Simulation summary

compound	space group	case	functional	result	measured
Co2B	I4/mcm	(211) surface	r²SCAN	surface energy γ 2.6 J/m2	-
ZnMoN2	P63mc	-	r²SCAN	G 125 GPa; Young's modulus (Y) 323 GPa	-
CaIn3Ge4	P3	-	r²SCAN	formation enthalpy -0.2 eV/atom	-
AlVBO4	Imma	-	HSE06	calculated bandgap 3.0 eV	-
La3ScAs4	R3m	-	r²SCAN+rVV10	atomic volume 27 Å³/atom	-
Fe6PdCuAl8	P4/mmm	double counting: fixed, bands: r2scan, kelvin: 600	r²SCAN+DMFT at 600 K with a fixed double counting	spectral weight on magnetic ions normalised to the total at the poorer edge of the DMFT energy gap, assigned 0 if there is no gap or a broad band sets it 0.00 %	-
Au5SbS4	P2_1/c	-	r²SCAN+rVV10	calculated direct band gap 1.15 eV	-
RaSnWO6	Pnma	-	r²SCAN	formation enthalpy -2.4 eV/atom	-
MnFe3In2O9	Cmcm	-	r²SCAN+U+rVV10	maximum local magnetic moment 3.85 μ_B; μ_0M 0.07 T; ferromagnetic stabilization energy relative to the lowest competing magnetic order -184 meV per magnetic atom	-
Sr2MnCrAsO3	P4/nmm	-	r²SCAN	G 61 GPa; Young's modulus (Y) 149 GPa	-
GaN	P4_2/mnm	-	r²SCAN	formation enthalpy -0.6 eV/atom	GaN (P63mc): formation enthalpy = -100 kJ/mol, or -0.54 eV/atom
C26H22O2N6S16	P-1	-	HSE06+D3	magnetization M 0.0 μ_B/atom	-